Relaxed structures from a DFT study of Pt on La's site in LaAlO3 (R-3c)

They can include metastable forms and reference structures, such as a clean host or a free molecule. Learned potentials proposed many of the starting structures, and made any amorphous part.

A periodic cell (Al40La39O120Pt, charge +1), relaxed in r2SCAN:
200
Lattice="-2.6844 -4.6495 13.1107 8.0532 7.7492 8.7405 -13.4219 1.5498 4.3702" pbc="T T T"
O -2.994 0.039 3.225
O 1.53 2.581 3.234
O -1.02 1.863 3.318
Pt 0.001 0.002 4.038
Al -2.689 1.515 4.322
Al -13.419 1.547 4.386
Al -8.056 1.561 4.386
O -1.425 0.457 5.386
O 1.105 1.01 5.388
La -5.361 3.103 5.447
O -2.443 3.054 5.429
O -6.782 0.651 5.475
O -4.074 0.926 5.478
O 2.848 3.062 5.495
La -0.007 3.208 5.457
O -9.486 0.983 5.563
Al -5.361 -0.001 6.556
Al 2.69 4.653 6.563
Al -0.001 0.002 6.714
O -1.241 -0.962 7.63
O -3.938 -0.642 7.634
La -7.991 1.536 7.635
O -0.218 1.554 7.639
O -9.31 3.624 7.621
O -3.94 3.725 7.63
O 1.418 3.731 7.643
O -6.629 4.007 7.64
O -1.263 4.026 7.645
La 5.386 6.21 7.646
O -6.635 -0.903 7.652
O -9.342 -0.572 7.686
O -11.303 1.506 7.688
O -5.505 1.546 7.656
La -2.741 1.573 7.703
O 4.105 4.033 7.69
Al -2.688 -1.56 8.734
Al -8.046 -1.549 8.742
Al -10.764 3.123 8.696
Al -5.378 3.105 8.744
Al -0.01 3.107 8.741
O 6.56 7.1 9.691
O -1.425 -2.454 9.827
O -4.119 -2.179 9.814
La -10.642 -0.051 9.83
O -7.892 -0.007 9.848
O -2.523 0.016 9.804
O -13.102 0.091 9.755
O -9.563 2.132 9.798
O -4.117 2.18 9.839
O 1.252 2.169 9.82
O -6.82 2.468 9.817
O -1.436 2.484 9.835
O -5.207 4.645 9.828
La -8.053 4.657 9.829
La -2.681 4.666 9.84
O 0.172 4.655 9.824
La 2.687 4.666 9.837
O -1.413 6.842 9.824
O 3.925 6.784 9.815
O 1.256 7.127 9.847
La -5.369 -0.014 9.854
La -0.01 -0.006 9.893
Al -8.055 1.547 10.921
Al 2.674 1.54 10.927
Al -2.686 1.55 10.936
Al -5.37 6.202 10.917
Al -0.003 6.197 10.927
Al 5.412 6.274 10.925
O -3.937 -3.738 11.965
La -8.031 -1.571 12.039
La -2.687 -1.576 12.02
O -0.159 -1.556 12.02
O -10.902 -1.544 12.015
O -5.52 -1.549 12.02
O -9.299 0.632 12.027
O -3.926 0.611 12.044
O 1.421 0.628 12.019
O -6.612 0.933 12.009
O -1.246 0.919 11.996
O -11.969 0.959 12.005
O -8.24 3.113 11.982
La -5.367 3.113 12.029
O -2.857 3.092 12.029
La -0.003 3.104 12.018
O 2.533 3.099 12.007
O -6.641 5.293 12.011
O -1.258 5.266 11.996
O -3.946 5.565 12.013
O 1.438 5.555 12.007
La 2.659 7.744 12.001
O -5.536 7.755 11.965
La -2.697 7.755 12.02
La -10.692 3.137 12.068
O 4.176 5.277 12.054
O -0.174 7.738 12.061
Al -10.731 0.002 13.112
Al -5.368 -0.011 13.123
Al -0.006 -0.006 13.117
Al 2.68 4.641 13.109
Al -8.033 4.663 13.122
Al -2.684 4.655 13.109
O -2.493 -3.032 14.061
O -4.057 8.327 14.061
La -10.731 -3.099 14.21
O -7.868 -3.105 14.209
La -5.313 -3.149 14.206
O -9.483 -0.927 14.209
O -12.169 -0.627 14.191
O -6.822 -0.611 14.177
O -1.454 -0.593 14.187
O -10.575 1.547 14.204
La -8.058 1.538 14.194
O -5.195 1.546 14.21
La -2.687 1.539 14.195
La 2.675 1.54 14.207
O 0.165 1.551 14.197
O -6.798 3.693 14.162
O -1.421 3.73 14.193
O 3.941 3.734 14.207
O -9.478 4.005 14.193
O -4.11 4.039 14.216
O 1.261 4.01 14.196
La 5.282 6.141 14.195
O -2.463 6.207 14.182
La -0.004 6.206 14.203
O 2.824 6.199 14.202
La -5.35 6.274 14.199
O -4.154 -0.963 14.299
O -7.828 6.177 14.304
Al -13.423 -1.555 15.294
Al -8.032 -1.551 15.287
Al -2.641 -1.621 15.295
Al -5.384 3.127 15.279
Al -0.003 3.102 15.284
Al -2.767 7.749 15.295
O -14.68 -2.478 16.338
O -3.902 6.685 16.333
O -9.284 -2.475 16.39
O -11.989 -2.201 16.376
O -6.539 -2.127 16.363
La -10.737 -0.01 16.396
O -8.212 -0.003 16.39
O -2.896 -0.045 16.421
La 0.005 0.031 16.371
La -5.391 0.064 16.366
O -6.646 2.202 16.378
O -1.288 2.183 16.37
O -9.328 2.454 16.391
O -3.978 2.481 16.402
O 1.407 2.456 16.387
La -8.095 4.603 16.373
La -2.665 4.629 16.363
La 2.67 4.638 16.4
O 5.199 4.638 16.384
O -5.627 4.701 16.358
O -0.161 4.664 16.375
O -6.467 7.486 16.428
Al -5.333 6.214 17.429
Al -8.057 1.55 17.48
Al 2.68 1.538 17.477
Al -2.695 1.563 17.479
O -10.535 -1.529 18.541
O -6.789 5.657 18.535
La -13.485 -1.571 18.576
O -12.172 0.625 18.581
O -6.779 0.624 18.56
O -1.414 0.653 18.566
O -9.471 0.93 18.582
O -4.103 0.921 18.581
O 1.26 0.894 18.572
O -7.874 3.116 18.559
La -5.369 3.107 18.572
O -2.53 3.108 18.57
La 0.001 3.094 18.584
O 2.831 3.092 18.557
O -4.134 5.31 18.588
O 1.264 5.284 18.571
O -1.41 5.544 18.574
Al -10.746 -0.02 19.655
Al -5.361 0.003 19.662
Al -2.685 4.648 19.665
Al 2.687 4.645 19.66
Al -8.06 4.652 19.66
O -5.536 1.553 20.748
O -0.181 1.557 20.748
O -9.326 3.716 20.738
O -3.952 3.74 20.748
O -6.624 4.023 20.727
O -10.919 1.518 20.763
La -8.059 1.55 20.756
La -2.683 1.568 20.771
O 1.421 3.736 20.754
O -1.267 4.015 20.769
La -5.366 6.142 20.807
Al -5.369 3.092 21.843
Al 0.007 3.097 21.854
O -9.474 2.171 22.917
O -6.785 2.461 22.925
O -5.203 4.665 22.904
La -8.063 4.645 22.964

A periodic cell (Al40La39O120Pt, charge +1), relaxed in r2SCAN:
200
Lattice="-2.6844 -4.6495 13.1107 8.0532 7.7492 8.7405 -13.4219 1.5498 4.3702" pbc="T T T"
O -1.228 2.023 3.194
O -2.802 -0.001 3.274
Pt -0.881 0 3.273
O 1.446 2.512 3.301
Al -8.048 1.557 4.377
Al -2.74 1.647 4.429
O -1.264 0.565 5.223
O -6.704 0.657 5.404
La 0.09 3.062 5.446
O -9.385 0.869 5.501
O -3.999 0.886 5.517
O -7.867 3.097 5.466
La -5.399 3.119 5.491
O -2.417 3.095 5.455
O 2.878 3.102 5.466
O 1.388 0.898 5.579
Al 0.059 -0.03 6.526
Al -10.756 0.024 6.57
Al -5.359 -0.004 6.56
Al 2.696 4.644 6.552
Al -2.661 4.651 6.559
O -6.666 -0.911 7.594
O -1.341 -0.851 7.556
O -5.524 1.544 7.645
O -10.824 1.551 7.641
O -0.228 1.558 7.574
O -3.953 3.721 7.605
O 1.411 3.732 7.621
O -9.321 3.755 7.625
La 5.359 6.19 7.564
O -9.332 -0.666 7.676
O -4 -0.671 7.701
La -8.069 1.543 7.656
La -2.697 1.549 7.728
O -6.638 4 7.669
O -1.278 4.032 7.688
O 4.1 4.017 7.689
Al -8.048 -1.55 8.739
Al -2.678 -1.547 8.747
Al -10.753 3.072 8.723
Al -5.357 3.098 8.742
Al -0.003 3.092 8.719
O -1.348 -2.424 9.76
La -10.752 0.042 9.769
O -7.855 -0.002 9.831
La -5.366 -0.008 9.842
O -2.511 0.005 9.828
La 0.014 -0.013 9.833
O -9.399 2.207 9.791
O -4.064 2.189 9.806
O 1.292 2.173 9.777
O -1.39 2.447 9.846
La -8.052 4.625 9.826
O 0.189 4.634 9.837
La 2.654 4.617 9.804
O -5.167 4.66 9.818
La -2.669 4.656 9.835
O -1.379 6.837 9.802
O 4.036 6.849 9.788
O -4.037 -2.222 9.895
O -6.734 2.458 9.871
O 1.322 7.091 9.865
O -13.186 -0.095 9.957
O 6.787 7.185 10.064
Al -8.04 1.549 10.921
Al -2.674 1.549 10.939
Al 5.311 6.099 10.865
Al -5.363 6.201 10.939
Al 0.008 6.185 10.916
O -5.531 -1.554 12.021
La -2.663 -1.552 12.022
O -0.175 -1.558 12.024
La -13.401 -1.543 12.019
O -10.915 -1.549 12.013
La -8.078 -1.536 11.995
O -3.962 0.641 12.005
O 1.404 0.629 11.977
O -9.346 0.65 11.977
O -1.279 0.905 12.039
La -10.71 3.082 12.008
O -8.217 3.096 12.022
La -5.364 3.108 12.021
O -2.843 3.103 12.015
La 0 3.088 12.021
O 2.509 3.096 12.012
O -6.641 5.266 11.976
O -1.268 5.295 11.994
O 4.122 5.278 11.988
O -3.957 5.568 12.044
O 1.423 5.555 12.034
O -0.11 7.748 12.008
La 2.568 7.748 12.015
La -2.654 7.76 12.019
O -4.02 -3.793 12.103
O -12.05 0.919 12.117
O -6.65 0.903 12.05
O -5.596 7.741 12.087
Al -10.728 0.001 13.111
Al -5.36 0.009 13.113
Al 0.009 -0.005 13.112
Al -8.024 4.647 13.11
Al 2.689 4.642 13.108
Al -2.671 4.65 13.11
La -5.394 -3.03 14.11
O -2.44 -3.007 14.075
O -3.974 8.402 14.074
La -10.734 -3.09 14.182
O -7.866 -3.118 14.222
O -9.425 -0.916 14.154
O -4.09 -0.917 14.209
O -6.749 -0.66 14.229
O -1.391 -0.584 14.249
O -10.528 1.547 14.212
La -8.046 1.542 14.188
O -5.195 1.548 14.217
La 2.687 1.537 14.204
La -2.673 1.552 14.208
O 0.201 1.564 14.18
O -6.768 3.718 14.171
O -1.388 3.739 14.177
O 3.975 3.739 14.176
O -9.434 4.03 14.244
O -4.079 4.009 14.222
O 1.294 4.021 14.232
O -7.787 6.208 14.202
La -5.277 6.24 14.213
O -2.503 6.19 14.205
La -0.017 6.204 14.222
O 2.882 6.205 14.187
O -12.095 -0.653 14.262
La 5.35 6.128 14.289
Al -13.409 -1.552 15.296
Al -2.631 -1.577 15.273
Al -8.046 -1.545 15.293
Al -10.733 3.091 15.289
Al -5.367 3.128 15.287
Al 0.008 3.09 15.288
O -14.738 -2.467 16.276
O -1.291 2.153 16.341
O -9.334 -2.443 16.356
O -12.036 -2.219 16.433
O -6.626 -2.192 16.423
O -2.915 -0.057 16.419
La -10.747 -0.009 16.39
O -8.211 0.003 16.377
La 0.026 -0.007 16.384
La -5.381 0.079 16.377
O -6.653 2.217 16.376
O 1.406 2.449 16.408
O -9.335 2.456 16.424
O -3.977 2.467 16.418
La -8.058 4.572 16.399
O -0.162 4.627 16.4
La 2.667 4.641 16.39
O -5.582 4.711 16.355
La -2.667 4.652 16.388
O 5.203 4.654 16.378
O -3.926 6.794 16.363
O -6.597 7.276 16.465
Al -16.046 -3.068 17.502
Al -8.05 1.536 17.489
Al -2.682 1.535 17.485
Al 2.698 1.549 17.47
Al -5.315 6.229 17.498
O -12.124 0.646 18.548
O -6.753 0.615 18.54
O -1.389 0.63 18.545
O -4.071 5.239 18.526
O 1.319 5.304 18.53
La -13.434 -1.597 18.633
O -9.437 0.888 18.598
O -4.085 0.941 18.614
O 1.303 0.912 18.604
O -7.879 3.085 18.582
La -5.356 3.11 18.585
O -2.476 3.09 18.571
La 0.001 3.103 18.562
O 2.862 3.098 18.569
O -6.78 5.558 18.558
O -1.378 5.553 18.608
Al -10.735 -0.002 19.667
Al -8.047 4.636 19.666
Al -2.675 4.649 19.658
Al 2.691 4.642 19.66
La -2.681 1.55 20.743
O -9.328 3.743 20.735
O -3.963 3.731 20.724
O 1.379 3.754 20.713
La -8.051 1.546 20.772
O -5.56 1.55 20.772
O -0.162 1.546 20.759
O -10.883 1.551 20.759
O -6.645 4.017 20.778
O -1.29 4.01 20.799
Al 0.008 3.097 21.842
Al -5.36 3.103 21.852
O -9.441 2.2 22.928
La -8.034 4.658 22.944
O -5.166 4.652 22.93
O -6.766 2.489 22.996

A periodic cell (Al16La15O48Pt, charge -1), relaxed in r2SCAN with forces of up to 0.18 eV/Å left:
80
Lattice="-5.3688 3.0997 8.7405 -5.3688 -3.0997 -8.7405 0 -6.1993 8.7405" pbc="T T T"
Pt -4.987 -3.761 -5.465
Al -8.011 -1.567 -4.394
O -5.252 -4.467 -3.506
O -6.828 -2.285 -3.129
O -4.055 -2.05 -3.126
Al -5.359 -3.05 -2.223
O -6.612 -4.072 -1.175
O -3.941 -3.881 -1.201
La -5.375 -6.208 -1.056
La -2.676 -1.56 -1.098
La -8.043 -1.548 -1.135
O -5.477 -1.648 -0.94
Al -5.378 -0.005 0.002
O -5.349 -7.627 0.937
O -7.957 -2.987 0.92
O -1.567 -0.612 0.928
O -2.599 -3.057 1.027
O -6.777 -5.404 1.149
O -4.105 -5.285 1.082
La -5.347 -3.129 1.086
O -6.884 -0.548 1.109
O -4.186 -0.85 1.208
O -9.611 -0.791 1.315
Al -5.376 -6.244 2.203
Al -8.021 -1.613 2.184
Al -2.666 -1.496 2.164
O -1.139 -2.133 3.137
O -3.913 -6.84 3.213
O -6.546 -2.224 3.155
O -6.703 -6.985 3.278
La -7.981 -4.771 3.273
O -5.414 -4.668 3.336
La -2.712 -4.675 3.268
O -9.131 -2.785 3.28
O -3.847 -2.487 3.318
La -5.332 0.012 3.282
O -2.853 -0.03 3.333
O -8.312 -0.082 3.408
Al -2.74 -7.738 4.385
Al -5.345 -3.093 4.369
O -2.542 -6.099 5.343
La -5.384 -6.244 5.409
O -8.044 -6.134 5.404
O -6.828 -3.711 5.432
O -1.455 -3.609 5.433
O -5.293 -1.502 5.375
La -2.647 -1.474 5.411
La -8.038 -1.565 5.481
O -6.793 0.718 5.525
O -4.108 0.907 5.462
O -9.548 -3.904 5.635
O -4.14 -3.937 5.57
Al -2.676 -4.643 6.547
Al -8.056 -4.657 6.577
Al -5.356 -0.022 6.551
O -6.583 -5.404 7.518
O -1.199 -5.376 7.484
O -3.932 -0.774 7.547
O -3.909 -5.625 7.649
La -5.347 -3.134 7.643
O -6.615 -0.94 7.649
O -9.27 -5.61 7.732
O -8.099 -3.181 7.742
O -5.402 1.472 7.748
O -2.761 -3.199 7.769
Al -8.043 -1.573 8.741
Al -2.677 -1.552 8.714
Al -0.047 -6.183 8.772
O -5.264 -4.584 9.723
La -5.369 -0.025 9.813
La -2.643 -4.66 9.884
La -8.144 -4.649 9.885
O -6.796 -2.371 9.919
O -4.114 -2.144 9.852
Al -5.389 -3.117 10.921
O -6.659 -4.111 11.978
O -3.987 -3.842 11.952
O -5.538 -1.641 12.132
Al -5.333 -0.059 13.107
La -5.359 -3.138 14.205

A periodic cell (Al16La15O48Pt, charge -3), relaxed in r2SCAN with forces of up to 0.14 eV/Å left:
80
Lattice="-5.3688 3.0997 8.7405 -5.3688 -3.0997 -8.7405 0 -6.1993 8.7405" pbc="T T T"
Pt -5.176 -3.455 -5.472
Al -8.006 -1.574 -4.388
Al -2.723 -1.566 -4.383
O -6.796 -2.415 -3.219
O -5.205 -4.81 -3.052
O -3.983 -2.201 -3.121
Al -5.367 -3.111 -2.211
La -5.377 -6.211 -1.074
O -6.687 -3.964 -1.104
La -8.039 -1.558 -1.124
La -2.684 -1.554 -1.086
O -5.548 -1.522 -1.104
O -4.002 -3.712 -0.976
Al -10.73 -0.005 0.023
O -9.324 -0.978 0.863
O -5.22 -7.702 1.01
O -6.747 -5.566 1.02
O -4.076 -0.956 1.049
O -1.457 -0.731 0.959
O -4.051 -5.339 1.126
O -7.818 -3.111 1.12
La -5.358 -3.11 1.092
O -6.731 -0.633 1.138
O -2.487 -3.158 1.168
Al -5.37 -6.251 2.199
Al -8.061 -1.552 2.176
Al -2.651 -1.525 2.188
O -5.526 -4.592 3.215
O -8.255 0.031 3.218
O -2.919 0.042 3.221
O -6.75 -6.94 3.252
La -8.02 -4.7 3.279
La -2.695 -4.646 3.286
O -9.231 -2.64 3.258
O -3.945 -2.426 3.288
O -6.629 -2.122 3.334
O -1.287 -2.142 3.346
La -5.369 0.015 3.269
O -3.967 -6.752 3.353
Al -10.731 -3.096 4.378
Al -5.364 -3.094 4.383
La -5.37 -6.311 5.414
O -9.479 -4.083 5.407
O -4.108 -4.085 5.412
O -1.429 -3.777 5.45
La -8.155 -1.513 5.375
La -2.591 -1.506 5.416
O -6.733 0.594 5.355
O -7.878 -6.219 5.509
O -2.477 -6.238 5.485
O -6.781 -3.752 5.464
O -5.14 -1.599 5.528
O -4.055 0.854 5.474
Al -2.7 -4.656 6.546
Al -8.062 -4.638 6.551
Al -5.365 -0.018 6.552
O -3.976 -5.553 7.62
O -9.359 -5.521 7.61
O -8.251 -3.061 7.583
La -5.376 -3.082 7.645
O -2.882 -3.071 7.606
O -6.693 -0.862 7.607
O -5.546 1.587 7.555
O -1.3 -5.268 7.668
O -6.665 -5.247 7.71
O -4.002 -0.607 7.738
Al -5.357 -6.19 8.742
Al -8.043 -1.564 8.735
Al -2.692 -1.54 8.744
O -6.75 -2.529 9.734
La -8.138 -4.706 9.862
O -5.121 -4.67 9.859
La -2.588 -4.699 9.876
O -4.06 -2.193 9.88
La -5.35 0.1 9.913
Al -5.373 -3.099 10.907
O -6.698 -4.005 11.95
O -5.606 -1.534 11.976
O -4.026 -3.726 12.101
La -5.364 -3.12 14.201

A periodic cell (Al16La15O48Pt, charge -1), relaxed in r2SCAN with forces of up to 0.20 eV/Å left:
80
Lattice="-5.3688 3.0997 8.7405 -5.3688 -3.0997 -8.7405 0 -6.1993 8.7405" pbc="T T T"
Pt -6.114 -3.102 -5.464
O -6.606 -2.523 -3.503
O -5.103 -4.764 -3.118
O -3.92 -2.248 -3.126
Al -5.319 -3.134 -2.219
O -6.751 -3.942 -1.196
O -5.581 -1.535 -1.181
La -5.369 -6.196 -1.089
La -2.679 -1.564 -1.13
La -8.047 -1.541 -1.055
O -4.044 -3.729 -0.932
O -5.103 -7.639 0.939
O -9.292 -0.86 0.941
O -3.965 -0.923 0.919
O -6.707 -5.525 1.027
O -7.885 -3.107 1.091
La -5.393 -3.114 1.085
O -2.385 -3.066 1.121
O -6.646 -0.739 1.147
O -3.996 -5.255 1.209
O -1.233 -0.581 1.317
Al -5.32 -6.244 2.167
Al -8.077 -1.524 2.206
Al -2.741 -1.548 2.186
O -6.642 -7.244 3.142
O -9.324 -2.489 3.219
O -4.009 -2.518 3.16
O -3.955 -6.809 3.34
O -5.589 -4.723 3.313
La -2.681 -4.688 3.283
La -8.049 -4.613 3.273
O -6.69 -2.275 3.34
O -8.06 0.001 3.273
La -5.5 0.001 3.281
O -3.206 -0.003 3.272
O -1.266 -2.052 3.416
Al -8.076 1.519 4.349
Al -10.688 -3.059 4.388
Al -5.362 -3.128 4.372
Al -2.742 1.543 4.367
O -9.368 -4.051 5.345
La -5.313 -6.279 5.408
O -7.756 -6.239 5.443
O -4.011 -3.974 5.373
La -8.072 -1.519 5.406
O -5.155 -1.538 5.442
O -6.648 0.727 5.405
O -2.512 -6.201 5.472
O -1.335 -3.783 5.525
La -2.693 -1.564 5.481
O -6.693 -3.754 5.571
O -3.964 0.911 5.631
Al -8.04 -4.663 6.55
Al -2.698 -4.654 6.552
Al -5.362 0.003 6.578
O -9.415 -5.568 7.492
O -6.747 -0.892 7.524
O -4.063 -5.505 7.55
O -8.273 -3.099 7.643
O -2.862 -3.1 7.643
La -5.396 -3.1 7.651
O -4.062 -0.694 7.747
O -5.581 1.536 7.726
O -1.378 -5.354 7.752
O -6.745 -5.306 7.775
Al -5.362 -6.207 8.715
Al -2.698 -1.551 8.742
Al -8.039 -1.54 8.746
Al -10.688 -6.168 8.775
O -6.695 -2.454 9.723
La -2.695 -4.646 9.811
La -8.072 -4.689 9.885
O -5.156 -4.672 9.861
O -4.009 -2.238 9.919
La -5.312 0.068 9.881
Al -5.362 -3.078 10.924
O -6.694 -3.924 11.956
O -5.587 -1.477 11.975
O -4.01 -3.684 12.138
La -5.39 -3.099 14.205

A periodic cell (Al40La39O120Pt, charge +3), relaxed in r2SCAN:
200
Lattice="-2.6844 -4.6495 13.1107 8.0532 7.7492 8.7405 -13.4219 1.5498 4.3702" pbc="T T T"
O -1.31 2.056 3.117
Pt -0.855 0.082 3.247
O -2.831 -0.037 3.308
O 1.266 2.062 3.343
Al -8.072 1.553 4.386
Al -2.765 1.62 4.42
O -1.202 0.643 5.201
O -6.698 0.684 5.387
O -7.87 3.107 5.442
O -2.455 3.093 5.441
O 2.866 3.184 5.39
La -5.399 3.123 5.474
La 0 3.091 5.541
O -9.432 0.939 5.647
O -3.98 0.867 5.563
O 1.466 0.93 5.709
Al 0.056 -0.023 6.54
Al -5.365 -0.014 6.554
Al 2.678 4.668 6.566
O -6.74 -0.889 7.548
O -1.402 -0.842 7.507
O -12.232 2.113 7.502
O -9.532 3.612 7.522
La -7.989 1.535 7.644
O -0.258 1.543 7.617
O 1.355 3.728 7.571
O -4.039 3.753 7.556
La 5.345 6.203 7.585
O -4.064 -0.712 7.724
O -5.526 1.531 7.657
La -2.728 1.542 7.726
O -6.753 3.946 7.718
O -1.344 3.981 7.71
O 4.038 3.988 7.714
O 2.488 6.184 7.691
O -9.44 -0.54 7.752
Al -8.071 -1.536 8.738
Al -2.697 -1.549 8.729
Al -5.377 3.097 8.743
Al -0.019 3.089 8.74
Al -10.701 3.171 8.915
O -1.329 -2.392 9.733
O -9.417 2.129 9.657
O -7.851 -0.018 9.844
La -5.376 -0.017 9.845
O -2.526 0.017 9.807
La -0.012 -0.016 9.838
O -4.04 2.23 9.772
O 1.321 2.2 9.763
La -2.69 4.646 9.833
La 2.658 4.629 9.822
O -5.205 4.666 9.805
O 0.194 4.652 9.804
O -1.36 6.864 9.774
O 4.057 6.883 9.766
O -4.02 -2.229 9.921
La -10.764 -0.052 9.878
O -6.724 2.433 9.908
O -1.357 2.437 9.917
La -8 4.667 9.856
O 1.332 7.103 9.928
O -13.168 -0.079 9.967
O 6.805 7.207 10.057
Al -8.062 1.531 10.914
Al -2.697 1.542 10.937
Al 2.677 1.54 10.94
Al 5.32 6.134 10.884
Al -5.374 6.202 10.939
Al -0.009 6.179 10.919
O -4.041 0.649 11.939
O 1.337 0.636 11.94
O -9.415 0.666 11.936
O -6.703 5.281 11.932
O -1.317 5.26 11.921
O -5.555 -1.57 12.032
La -2.701 -1.556 11.971
O -10.938 -1.549 12.01
La -8.084 -1.543 12.008
O -8.268 3.092 11.987
La -5.384 3.094 12.019
O -2.882 3.071 12.03
La -0.009 3.072 12.015
O 2.492 3.08 12.029
O 4.094 5.269 11.95
La -2.683 7.744 11.954
La 2.592 7.756 12.009
O -4.078 -3.838 12.089
O -0.199 -1.584 12.05
O -1.361 0.842 12.105
O -6.725 0.877 12.092
La -10.737 3.079 12.11
O -4.005 5.531 12.069
O 1.381 5.526 12.06
O -5.606 7.726 12.084
O -0.179 7.719 12.072
O -12.116 0.888 12.179
Al -10.749 -0.002 13.13
Al -5.386 0.013 13.107
Al -0.002 -0.016 13.124
Al -8.047 4.649 13.106
Al -2.674 4.619 13.09
Al 2.694 4.632 13.103
O -2.485 -2.969 13.993
O -3.931 8.371 14.03
La -5.42 -3.058 14.093
O -9.4 -0.888 14.123
O -6.742 3.749 14.125
O -1.355 3.72 14.119
O 3.999 3.756 14.148
La -10.75 -3.09 14.186
O -7.873 -3.103 14.198
O -4.066 -0.846 14.173
La -8.053 1.54 14.194
O 0.191 1.55 14.187
La 2.682 1.534 14.196
O -10.533 1.554 14.215
O -5.211 1.564 14.188
La -2.693 1.552 14.184
O -2.433 6.136 14.166
O -7.793 6.231 14.195
La -5.326 6.225 14.2
La 0.045 6.161 14.179
O 2.864 6.208 14.169
O -12.068 -0.676 14.314
O -6.721 -0.668 14.28
O -9.406 4.014 14.284
O -4.04 3.991 14.266
O 1.326 3.999 14.276
La 5.355 6.148 14.257
O -1.31 -0.663 14.378
Al -2.72 -1.574 15.201
Al -2.678 7.593 15.174
Al -13.428 -1.561 15.276
Al -8.063 -1.551 15.291
Al -5.378 3.118 15.274
Al -0.015 3.098 15.277
O -14.786 -2.471 16.233
O -9.4 -2.453 16.305
O -6.7 2.222 16.323
O -1.356 2.17 16.302
O -3.928 6.858 16.315
La -10.751 -0.008 16.391
O -8.235 -0.008 16.392
La -5.397 0.068 16.382
La 0.02 0.092 16.381
O -4.025 2.378 16.431
O 1.319 2.403 16.443
La -8.066 4.575 16.399
La -2.704 4.606 16.395
La 2.664 4.642 16.39
O 5.184 4.632 16.389
O -5.568 4.707 16.354
O -0.224 4.659 16.378
O -12.101 -2.262 16.464
O -6.7 -2.227 16.458
O -2.825 -0.179 16.479
O -9.39 2.428 16.465
O -6.569 7.309 16.469
Al -16.067 -3.079 17.484
Al -8.061 1.538 17.489
Al -2.687 1.518 17.5
Al 2.674 1.549 17.479
Al -5.313 6.263 17.481
La -13.46 -1.563 18.502
O -6.72 0.649 18.494
O -12.084 0.664 18.516
O -1.357 0.686 18.537
O -2.509 3.099 18.549
O 2.854 3.112 18.533
O -4.042 5.277 18.488
O 1.334 5.317 18.484
O -4.048 0.893 18.645
O -7.874 3.095 18.561
La -5.37 3.11 18.579
La -0.019 3.115 18.58
O -1.359 5.537 18.639
O -6.756 5.563 18.573
O -9.401 0.88 18.667
O 1.325 0.929 18.666
Al 2.67 4.636 19.644
Al -10.771 -0.027 19.662
Al -5.378 0.003 19.667
Al -8.065 4.635 19.654
Al -2.697 4.635 19.66
O -9.404 3.723 20.674
O -4.022 3.743 20.677
O 1.32 3.76 20.67
La -5.388 6.201 20.748
O -10.959 1.49 20.803
La -8.063 1.544 20.759
O -5.571 1.54 20.771
La -2.704 1.553 20.758
O -6.705 3.984 20.793
O -1.351 3.978 20.823
Al -5.379 3.101 21.836
Al -0.016 3.097 21.849
O -9.421 2.223 22.895
La -8.062 4.652 22.929
O -5.184 4.656 22.909
O -6.743 2.465 23.019
